1. TiCrH [Amm2]: PBEsol lowest optical phonon at the zone centre (negative if imaginary) 178.5 cm⁻¹
2. wurtzite aluminium nitride [P6₃mc], neutral aluminum vacancy defect, in the aluminum-rich limit, using a cell of 36 atoms: r2SCAN formation energy 9.6 eV
3. Na3PS4 [I-43m]: PBE+D3(BJ) calculated band gap 2.2 eV [experiment: Na3PS4 (P-421c): band gap 4.05 eV (powder, UV-vis diffuse reflectance)]
4. GeIn₂Te₄ [R3̄m], two-dimensional (2D) nanosheet, 2 ML: rev-vdW-DF2 density of states within about 0.2 eV of the Fermi level 0.278 states/eV per atom
5. NbSSe, tantalum dopant on a niobium site in a sheet, doped with 25% tantalum, biaxially strained in-plane by +1%: GFN1-xTB (tight binding) density of states within about 0.4 eV of the Fermi level 0.922 states/eV per atom
6. Sr₄As₂O [I4/mmm], tellurium dopant on an arsenic site, sublattice concentration 1/10: PBEsol substitution energy -0.1 eV
7. L11 CuNi: PBE (remark: doubtful: it includes the strain energy of another functional's geometry) formation energy 0.0 eV/atom
8. LiC [Immm], (100) surface, 10.9 Å film: LDA electron affinity 3.1 eV
9. RuRh (112̄0) [R3̄m], 8.0 Å thin film: PBEsol mean distance to the nearest neighbour 2.543 Å, distance between the film's outermost nuclei 6.506 Å, shortest distance between two atoms 2.505 Å
10. LiGaSSe (100) [Pmn2₁], 9.7 Å thin film: HSE06@PBE calculated smallest direct gap 3.120 eV
11. Ge₂ScSbTe₅ (010) [Cm], 11.9 Å thin film: PBEsol mean distance to the nearest neighbour 2.778 Å, distance between the film's outermost nuclei 9.521 Å, shortest distance between two atoms 2.735 Å
12. ordered Hf₀.₂₅Zr₀.₇₅O₂ [Amm2], neutral oxygen vacancy defect (site 4 of 6), relative to the pure elements, supercell of 24 atoms: SevenNet-0 (machine-learned potential) formation energy 6.1 eV
13. B3 aluminium antimonide: MACE-MPA-0 (machine-learned potential) shear modulus (Hill average) 25.00 GPa, Young's modulus (Hill average) 64.92 GPa, elastic constant C11 76.27 GPa, elastic constant C12 42.36 GPa, elastic constant C44 32.43 GPa, Poisson's ratio (Hill average) 0.298 [experiment: shear modulus 31.9 GPa, Young's modulus 79.4 GPa (zincblende, isotropic polycrystal average), C11 89.39 GPa (sphalerite, 300 K, ultrasonic wave propagation), C12 44.3 GPa (300 K), C44 41 GPa, Poisson's ratio 0.26 (polycrystal, 298 K)]
14. MgSi [P-1], (010) surface, 5.8 Å film: r2SCAN surface energy 0.8 J/m2
15. InGa₃As₃Sb [Cm]: PBEsol formation energy -0.2 eV/atom
16. Ge4SnSiN8 [R3m]: r2SCAN hole mass (harmonic mean over directions) 0.731 m_e
17. C15 ScFe₂, zirconium dopant on a scandium site, sublattice concentration 1/8: PBE substitution energy -0.1 eV
18. TaMn₂ Laves phase (101̄0), 8.2 Å thin film: PBEsol (remark: doubtful) density of states within about 0.2 eV of the Fermi level 1.502 states/eV per atom
19. Bi₂Te₂Se [R3̄m], two-dimensional (2D) nanosheet, 2 ML: SevenNet-l3i5+D3(BJ) (machine-learned potential) cleavage energy 0.4 J/m2
20. OsO2 [P42/mnm], (001) surface, 8.0 Å film: PBEsol surface energy 2.3 J/m2
21. HfSnS₄ [P3m1], phosphorus dopant on a sulfur site (site 3 of 4), sublattice concentration 1/16: r2SCAN net spin moment of the cell 1 μB, largest spin moment on one atom 0.263 μB
22. InGaSb2 [P3m1], neutral Sb vacancy (site 1 of 6), 36-atom cell: LDA mean outward shift of the defect site's first shell of neighbours -0.718 Å, largest shift of a host atom 2.726 Å
23. MnAl₂Te₄ [Fmm2], silver dopant on a manganese site, sublattice concentration 1/4: PET-OMat-S (machine-learned potential) substitution energy 0.2 eV
24. orthorhombic dicadmium stannate, neutral antisite cadmium on the tin sublattice, 28-atom simulation cell: PBEsol calculated gap between filled and empty levels 0.000 eV